| compound | space group | theory | result | experiment |
|---|---|---|---|---|
| CuCo2F9 | C2 | HSE06 | theoretical direct gap Eg^dir 3.02 eV | - |
| AgAlTe2 | Pmn21 | HSE06 | theoretical direct gap Eg^dir 0.79 eV; theoretical Eg^SOC 0.68 eV; theoretical minimum direct band gap with spin-orbit coupling 0.73 eV | AgAlTe2 (I-42d): band gap = 2.3 eV; AgAlTe2 (chalcopyrite, I-42d): band gap = 2.2 eV |
| ZnSb2O6 | P-31m | HSE06 | theoretical direct gap Eg^dir 3.60 eV; theoretical Eg^SOC 3.47 eV; theoretical minimum direct band gap with spin-orbit coupling 3.60 eV | ZnSb2O6 (P42/mnm): optical gap = 3.38 eV (the weak onset of a forbidden direct transition, at an unstated temperature, from a Tauc plot, on a single crystal); ZnSb2O6 (tri-rutile, P42/mnm): band gap = 3.38 eV (single crystal, optical absorption) |
| MnCr2S4 | C2/m | HSE06 | theoretical direct gap Eg^dir 1.94 eV | - |